Calculated properties

Calculations on NaAg3Br3I [Cm] with DFT (PBEsol) yield a hole mass (harmonic mean over directions) of 0.708 m_e, a shear modulus (Hill average) of 3.48 GPa, a Young's modulus (Hill average) of 9.75 GPa, a highest zone-centre vibration of the computed cell of 173.2 cm⁻¹, an energy of mixing from Ag4Br3I and Na4Br3I in the I-42m structure of -3.216 meV/atom and a Poisson's ratio (Hill average) of 0.401. With DFT (PBEsol), we obtain for KMg$_{4}$Sb$_{3}$ [#166] an elastic constant C13 of 12.88 GPa, an elastic constant C33 of 41.97 GPa, an elastic constant C44 of 17.85 GPa, a Poisson's ratio (Hill average) of 0.235, a longitudinal speed of sound in a polycrystal of 3.971 km/s and a transverse speed of sound in a polycrystal of 2.336 km/s. Calculations on Ca2Au3Ga [Pmm2] with PET-OMAD-S (machine-learned potential) yield a lowest optical phonon at the zone centre (negative if imaginary) of 48.35 cm⁻¹. With DFT (PBEsol), we obtain for Y$_{2}$Co$_{2}$Ga [#71] a density of states within about 0.2 eV of the Fermi level of 0.868 states/eV per atom. With r2SCAN+SOC, we obtain for Ca2AuCu [P4/mmm] a formation energy of -0.41 eV per atom. Calculations on ordered Ga$_{0.625}$Al$_{0.375}$Sb$_{0.5}$As$_{0.5}$ [#38] (under uniaxial strain of -3% in the [100] direction) with B1WC yield a calculated band gap of 0.75 eV. In the lab, CaO (Fm-3m) shows a volume of 13.92 Å³/atom (300 K, diffraction). With DFT (PBEsol), we obtain for CaO (calcium oxide) [#194] a volume of 13.5 Å³ per atom. With rVV10, we obtain for Hf$_{2}$VS$_{2}$Se$_{4}$ [#156] a volume of 23.2 Å³ per atom. With LAK, we obtain for TaNb$_{2}$Au$_{6}$ [#166] a density of states within about 0.4 eV of the Fermi level of 0.321 states/eV per atom. With MACE-MPA-0 (machine-learned potential), we obtain for ordered Ga$_{0.8}$Al$_{0.2}$P$_{0.8}$Sb$_{0.2}$ [#44] (-3% (001) biaxial strain, out-of-plane dimension fixed) a lowest optical phonon at the zone centre (negative if imaginary) of 62.37 cm⁻¹. With r2SCAN meta-GGA, we obtain for Ir3Ni3Ge2Si [P-62m] a formation energy of -0.28 eV per atom. Calculations on RhAl6Ge2 [P-62m] with DFT-LDA yield a formation energy of -0.30 eV per atom. With DFT (PBEsol), we obtain for AgSn2Te3 [Immm] (+2% uniaxial strain along [010]) (remark: without LO-TO splitting) a highest zone-center phonon of 123 cm⁻¹. With rVV10, we obtain for CH$_{4}$ (methane) [#15] (at 2 gigapascals) a lowest optical phonon at the zone centre (negative if imaginary) of 92.52 cm⁻¹. With r2SCAN meta-GGA, we obtain for ZrNbSi [#46] a phonon-limited resistivity at 300 K of 29.1 μΩ cm. Calculations on AlAsO4 [F-43m] with PET-MAD-S 1.6 (machine-learned potential) yield a shear modulus (Hill average) of 34.15 GPa, a Young's modulus (Hill average) of 93.20 GPa, an elastic constant C11 of 138.2 GPa, an elastic constant C12 of 102.9 GPa, an elastic constant C44 of 53.02 GPa and a Poisson's ratio (Hill average) of 0.364. With DFT (PBEsol), we obtain for NaLiCa2AsP [Pm] (2 + 2 superlattice) a shear modulus (Hill average) of 21.31 GPa, a Young's modulus (Hill average) of 54.08 GPa, a Poisson's ratio (Hill average) of 0.269, a longitudinal speed of sound in a polycrystal of 5.261 km/s, a transverse speed of sound in a polycrystal of 2.958 km/s and an elastic Debye temperature of 337.2 K. Calculations on ordered Al$_{0.25}$Ga$_{0.75}$P$_{0.5}$Sb$_{0.5}$ [#5] ((100) biaxial strain, ε = -1%) with DFT (PBEsol) yield a calculated band gap of 0.95 eV. With MS-PBEl, we obtain for Ba$_{2}$NiSi$_{3}$ [#25] a calculated band gap of 0.00 eV. With r2SCANh, we obtain for Li2InGaTe4 [I-42m] a calculated band gap of 1.71 eV. Calculations on SrAg$_{2}$Se$_{2}$ [#139] (in the SrAg$_{2}$Te$_{2}$ lattice) with PBE0 yield a calculated smallest direct gap of 1.602 eV. Calculations on Ba$_{3}$Fe$_{2}$PbSe$_{9}$ [#164] with DFT (PBEsol) yield a magnetic moment of 0.40 μB per atom. Calculations on Li$_{2}$BaSbP [#107] with PET-MAD-S 1.6 (machine-learned potential) yield a shear modulus (Hill average) of 33.96 GPa, a Young's modulus (Hill average) of 78.73 GPa, an elastic constant C11 of 89.28 GPa, an elastic constant C12 of 17.96 GPa, an elastic constant C13 of 18.16 GPa and an elastic constant C33 of 63.40 GPa. Calculations on BeCd$_{2}$Te$_{3}$ [#156] ((0001) biaxial strain, ε = +2.4%) with evGW0@r2SCAN yield a calculated smallest direct gap of 2.192 eV. Calculations on Pd$_{2}$AgSn$_{2}$ [#156] with DFT (PBEsol) (remark: without LO-TO splitting) yield a highest zone-center phonon of 203 cm⁻¹. With HSE06 hybrid DFT, we obtain for FeCuN [#129] a volume of 10.9 Å³ per atom. Calculations on ScAgNiSn [#216] with vdW-DF3-opt1 yield a density of states within about 0.2 eV of the Fermi level of 0.425 states/eV per atom and a mean Fermi velocity of 4.562 10⁵ m/s. Calculations on Heusler ScPd$_{2}$In with PET-OMAD-S (machine-learned potential) (remark: without LO-TO splitting) yield a highest zone-center phonon of 213 cm⁻¹. With evGW@r2SCAN, we obtain for ordered Mg$_{0.5}$Hg$_{0.5}$S [#160] a calculated smallest direct gap of 1.974 eV. Calculations on ZrSiNbN$_{3}$ [#156] with HSE06 hybrid DFT yield a density of states within about 0.2 eV of the Fermi level of 0.225 states/eV per atom, a shear modulus (Hill average) of 157.2 GPa, a Young's modulus (Hill average) of 399.4 GPa, an elastic constant C11 of 477.2 GPa, an elastic constant C12 of 225.3 GPa and an elastic constant C13 of 162.4 GPa. With rVV10, we obtain for H$_{4}$SnP$_{2}$F$_{2}$ [#12] (-3% (001) biaxial strain, out-of-plane dimension fixed) an energy relative to the unstrained cell of 7.139 meV/atom and a mean in-plane stress, positive in tension of -2.865 GPa. With optB86b-vdW, we obtain for CuGa$_{2}$PSe$_{2}$ [#119] a calculated smallest direct gap of 0.177 eV.